Calculated properties

Calculations on AlYSc₂N₄ (Cmm2) with DFT-HSE06 yield an average volume per atom of 12 Å^3/atom. In the lab, SrGeP2O8 (C2/c) shows a volume of 12.17 Å³/atom (293 K, diffraction). With DFT-r2SCAN, we obtain for SrGeP₂O₈ (C2/m) an average volume per atom of 12 Å^3/atom. Calculations on WCs₂O₃ (P6̄2c) with PET-OMAD-S (machine-learned potential) yield an average volume per atom of 28 Å^3/atom. With SevenNet-0 (machine-learned potential), we obtain for TiCr₂CdO₆ (R3) an average volume per atom of 11 Å^3/atom.